monoclinic Fe2Zr2Sc2SiGe3 (Cm)
functional: HSE06 hybrid DFT
mean atomic volume: 16.4 Å³/atom

hexagonal AlTi4GeN2 (P-6m2)
functional: GGA-PBEsol
mean atomic volume: 12.7 Å³/atom

AgHg3SbO6 (R-3c)
functional: GGA-PBEsol
mean atomic volume: 15.2 Å³/atom
experiment: volume = 15.32 Å³/atom (293 K, diffraction)

rhombohedral hafnium(IV) selenide (HfSe2) (R-3m)
functional: rVV10
mean atomic volume: 26.4 Å³/atom

tetragonal Cu3NiPt2 (I41/amd)
functional: EAM (force field)
mean atomic volume: 12.0 Å³/atom

CsRu2As2 (I4/mmm)
functional: HSE06 hybrid DFT
mean atomic volume: 24.5 Å³/atom

orthorhombic In2Eu (Imma)
functional: r2SCAN meta-GGA
mean atomic volume: 28.2 Å³/atom
experiment: In2Eu (P63/mmc): volume = 28.11 Å³/atom (diffraction)

monoclinic Cd5S2Se2Te (Cm)
functional: r2SCAN meta-GGA
mean atomic volume: 28.5 Å³/atom